First-principles data

formula; space group; system; method; remark; result; measured
4H-tin disulfide; -; -; rev-vdW-DF2; -; theoretical band gap 1.0 eV; band gap = 2.22 eV (4-layer polytype, optical absorption)
lithium thioindate; P-4m2, tetragonal; -; TM; -; energy of formation -1.0 eV per atom; -
ScGaAl2N4; P-42m, tetragonal; -4.5% [001] uniaxial strain, lateral dimensions fixed; HSE06+BSE; -; refractive index at 589 nm with excitons 2.429; -
CsIn2NbTe4; I-42m, tetragonal; -; DFT-PBEsol; -; "elastic constant C33 22.66 GPa; elastic constant C44 4.15 GPa; highest zone-centre vibration of the computed cell 266.5 cm⁻¹; Poisson's ratio (Hill average) 0.347; longitudinal speed of sound in a polycrystal 2.123 km/s; transverse speed of sound in a polycrystal 1.027 km/s"; -
HfPdAl2; P4/mmm; on the lattice of HfPdGa2; HISS; -; lowest optical phonon at the zone centre (negative if imaginary) 115.0 cm⁻¹; -
Ca4As2ClI; R-3m, rhombohedral; -; r2SCAN+D3(BJ)-ATM; -; static permittivity 12; -
MgY3C; Pm-3m, cubic; -; MACE-MPA-0 (machine-learned potential); -; "shear modulus (Hill average) 38.72 GPa; Young's modulus (Hill average) 96.83 GPa; elastic constant C11 108.6 GPa; elastic constant C12 42.62 GPa; elastic constant C44 43.08 GPa; Poisson's ratio (Hill average) 0.250"; -
Mo2Si; I4/mcm, tetragonal; -; rMS-RPBEl; -; volume 14 Å³ per atom; -
Cu2HfP2; P-3m1, trigonal; at 8 gigapascals; hybrid DFT (HSE06); without LO-TO splitting; top optical phonon 380 cm⁻¹; -
AlBP2; P-4m2, tetragonal; -; PBEsol on HSE06 bands+SOC; -; "electron mobility at 300 K (mean over directions) 277.9 cm²/(V s); electron mobility at 300 K (in the basal plane) 242.8 cm²/(V s); electron mobility at 300 K (along c) 348.3 cm²/(V s); electron mobility at 300 K (along the stress) 242.8 cm²/(V s); electron mobility at 300 K (across the stress, on average) 295.5 cm²/(V s); hole mobility at 300 K (in the basal plane) 473.2 cm²/(V s)"; -
NbWMo4; P3m1, trigonal; -; DFT (r2SCAN); -; "lattice constant a 4.496 Å; lattice constant c 5.490 Å; density 11.41 g/cm³; mean distance to the nearest neighbour 2.735 Å"; -
KHI2; C2/c, monoclinic; -; HSE06+BSE; -; "binding energy of the lowest direct exciton 1.267 eV; energy of the lowest bright exciton 3.829 eV; refractive index at 589 nm with excitons 2.136"; -
NbZn6Sn; P4/mmm, tetragonal; -; DFT (r2SCAN); -; density of states within about 0.2 eV of the Fermi level 0.380 states/eV per atom; -
AlInSbBi; Pmm2; -1.6% biaxial strain in the (010) plane; PET-OMAD-S+D3(BJ) (machine-learned potential); -; volume 31 Å³ per atom; -
ordered InP0.75As0.25; P3m1, trigonal; -; DFT-PBEsol; -; energy of formation -0.2 eV per atom; -
BeZnTeSe; Pmc21, orthorhombic; -; r2SCAN+D3(BJ)-ATM; doubtful: it includes the strain energy of another functional's geometry; energy of mixing from BeZnTe2 and BeZnSe2 in the Pmc21 structure 41.35 meV/atom; -
LiSi2P3; Imm2, orthorhombic; sheared by +2.25% between the [001] and [100] axes; SCAN+rVV10; -; "energy relative to the unstrained cell 1.660 meV/atom; shear stress 1.027 GPa"; -
MoPtAl2; P4/mmm, tetragonal; -3% (001) biaxial strain; DFT (r2SCAN); without LO-TO splitting; top optical phonon 364 cm⁻¹; -
Ga6P2As3Sb; P-4m2, tetragonal; +2% (001) biaxial strain; LAK; -; theoretical band gap 1.2 eV; -
BaCaIn2Al2Te8; P422, tetragonal; -; TASK; -; mean electron mass 0.23 electron masses; -
HfTaAl2; Cmmm, orthorhombic; cell parameters taken from TiTaAl2; hybrid DFT (HSE06); without LO-TO splitting; top optical phonon 361 cm⁻¹; -
chalcopyrite ZnSnP2; I-42d; -; HSE03; -; theoretical band gap 1.5 eV; band gap = 1.45 eV (chalcopyrite)
NiAs-type BaO; P63/mmc; -; hybrid DFT (HSE06); without LO-TO splitting; top optical phonon 437 cm⁻¹; BaO (Fm-3m): highest zone-centre phonon = 146 cm⁻¹ (infrared TO mode)
Ba2V2Se2OF2; I4/mmm, tetragonal; [100] axis strained uniaxially by +1.5%; BEEF-vdW; not the ground state; "density of states within about 0.2 eV of the Fermi level 0.449 states/eV per atom; spin polarisation near the Fermi level 75.37 %; largest spin moment on one atom 2.427 μB; energy relative to the unstrained cell 1.356 meV/atom; uniaxial stress, positive in tension 1.365 GPa"; -
NaLuBi2O6; R3; -; WC; -; volume 15 Å³ per atom; -
Ca2CdZn3Se6; P3m1; -; DFT (r2SCAN); -; hole mass (harmonic mean over directions) 0.544 m_e; -
KHg2AlS4; I222, orthorhombic; -; EV93; -; hole mass (harmonic mean over directions) 1.658 m_e; -
ScAgSeTe; R-3m, rhombohedral; at 1.5 gigapascals; DFT (r2SCAN); -; "lattice constant a 4.395 Å; lattice constant c 34.83 Å; density 6.144 g/cm³; mean distance to the nearest neighbour 2.749 Å; shortest distance from Se to its first shell of neighbours 2.659 Å; longest distance from Se to its first shell of neighbours 2.831 Å"; -
ScAu2Sn; P4/mmm, tetragonal; -; hybrid DFT (HSE06); -; "elastic constant C13 87.85 GPa; elastic constant C33 144.1 GPa; elastic constant C44 38.86 GPa; Poisson's ratio (Hill average) 0.354; longitudinal speed of sound in a polycrystal 3.578 km/s; transverse speed of sound in a polycrystal 1.703 km/s"; -
Ag2ZnCl4; I-42m, tetragonal; -; GFN1-xTB (tight binding); -; "elastic constant C33 20.82 GPa; elastic constant C44 4.68 GPa; Poisson's ratio (Hill average) 0.408; longitudinal speed of sound in a polycrystal 2.441 km/s; transverse speed of sound in a polycrystal 0.961 km/s; elastic Debye temperature 105.9 K"; -
beta-gallium nitride; -; [111] axis strained uniaxially by +3%; DFT (LDA); -; "energy relative to the unstrained cell 11.22 meV/atom; uniaxial stress, positive in tension 10.75 GPa"; -
Sc2CH2; P-3m1, trigonal; +0.5% (0001) biaxial strain; r2SCAN+rVV10; -; volume 11 Å³ per atom; -